DFT results

Task: estimate the SCAN result for potassium triniobate (KNb3O8) (space group Cmcm, no. 63).
Answer: mean atomic volume 15.0 Å^3/atom
In experiments on it, the volume is 14.91 Å³/atom (diffraction).

Task: estimate the HSE06 hybrid DFT result for K (space group Im-3m).
Answer: aggregate shear modulus 1.29 GPa, Young's modulus (isotropic average) 3.44 GPa, ν (polycrystalline) 0.337, elastic stiffness c11 4.0 GPa, elastic stiffness c12 3.3 GPa and elastic stiffness c13 3.3 GPa
Measurements on K (Im-3m) find a shear modulus of 1.3 GPa (bcc), a Young's modulus of 3.54 GPa (bcc, 90 K), a Poisson's ratio of 0.35 (bcc, 298 K, annealed), a C11 of 4.16 GPa (6 K) and a C12 of 3.1 GPa (bcc, 298 K).

Q: What does G0W0 from PBE give for thallium bismuth ditelluride (TlBiTe2) (space group R-3m, no. 166) (structure relaxed with r2SCAN+rVV10)?
A: The calculated bandgap energy is 0.69 eV.

Q: What does DFT (PBEsol) give for lanthanum oxysulphate (La2O2(SO4)) (space group C2/c, no. 15)?
A: The mean atomic volume is 13.5 Å^3/atom.